DFT results

[HSE06+D3] C10H4Cl2N4Se4 (P21/c) (remark: doubtful): mean electron mass = 0.85 m_e
[DFT-r2SCAN] InGaP2 (P3m1), +3% biaxial strain in the (0001) plane, other dimensions held: mean electron mass = 0.16 m_e; vs experiment: InGaP2 (alloy, F-43m): electron mass 0.092 m_e (film, optically detected cyclotron resonance)
[vdW-DF-C09] C6H9InF3NO (P21/c, #14): mean electron mass = 4.71 m_e
[r²SCAN+D3(BJ)] C14H22CuN4 (P-1, #2), pressure: 1 GPa (remark: doubtful): mean electron mass = 4.36 m_e
[HLE17] Ba2Cu2ZnO2S2 (I4/mmm, #139): mean electron mass = 0.27 m_e
[DFT (LDA)] 2H-barium nickelate (P63/mmc, #194), +2% (11-20) biaxial strain (remark: doubtful): mean electron mass = 1.30 m_e
[DFT-r2SCAN] Na2Bi2O2SSe (Cmm2, #35), ordered variant in Cmm2: mean electron mass = 0.26 m_e
[DFT (LDA)] Sb2SO6 (Ccce, #68): mean electron mass = 0.66 m_e
[DFT-PBEsol] CsTlCu2Br4 (I222): mean electron mass = 4.56 m_e
[MN15-L] elpasolite Cs2KGaF6: mean electron mass = 0.45 m_e
[vdW-DF-cx] GeSiO4 (Fdd2), +1.5% uniaxial strain along [001]: mean electron mass = 0.56 m_e
[TM] wolframite-type scandium tantalate, +2.4% [010] uniaxial strain: mean electron mass = 1.59 m_e
[DFT (LDA)] SnGe2O6 (P-31m, #162): mean electron mass = 0.21 m_e
[DFT-r2SCAN] CdSnZn2Te4 (I-4, #82): mean electron mass = 0.23 m_e
[HSE06+D3] Ne (Fm-3m), at 4.5 GPa: mean electron mass = 0.71 m_e; vs experiment: Ne (solid, Fm-3m) at ambient pressure: electron mass 0.5 m_e (from Wannier series of CH3I impurity, impurity exciton spectra)
[HSE06+D3] CH3Cl (Cmc21, #36): mean electron mass = 0.81 m_e
[LAK] GaScO3 (R3m): mean electron mass = 0.30 m_e
[r²SCAN+D3(BJ)] In2Al2STe3 (P3m1, #156): mean electron mass = 0.20 m_e
[rev-vdW-DF2] WSe2 (P-6m2), at 8 GPa: mean electron mass = 0.44 m_e
[DFT-r2SCAN] Cs3Na6SbAs2O12 (I222, #23), [010]–[001] shear strain: +1.5%: mean electron mass = 0.53 m_e
[DFT-PBEsol] CaPb2Te3 (Immm, #71): mean electron mass = 0.15 m_e
[DFT-r2SCAN] AgGa2S3Br (Cm, #8): mean electron mass = 0.26 m_e
[HSE06+D3(BJ)] C7H5Br2NO2 (P-1) (remark: doubtful): mean electron mass = 5.01 m_e
[r²SCAN+D4] alpha-tetrathiafulvalene (C6H4S4) (P21/c) (remark: doubtful): mean electron mass = 1.32 m_e
[HSE06+D3(BJ)] C2H6Mg (P21/c, #14): mean electron mass = 0.47 m_e
[DFT-PBEsol] Zn6Hg2S6TeSe (Imm2, #44), -0.8% (001) biaxial strain: mean electron mass = 0.09 m_e
[SCAN] Be2Mg3Se2Te3 (R3m): mean electron mass = 0.25 m_e
[HSE12] C10H2I2O2S2 (P21/c), at 3 GPa: mean electron mass = 1.94 m_e
[rev-vdW-DF2] InAl3P3Sb (Pmm2), +2% uniaxial strain along [001], other dimensions held: mean electron mass = 0.16 m_e
[SCAN+rVV10] BaLi4P2 (R-3m, #166) (remark: doubtful: the cell isn't fully relaxed): mean electron mass = 0.45 m_e
[DFT (LDA)] SrCaMo2O8 (I-4): mean electron mass = 2.47 m_e
[PBEsol+D3] cyclohexasulfur (sulfur), +2.25% (0001) biaxial strain, out-of-plane dimension fixed: mean electron mass = 1.37 m_e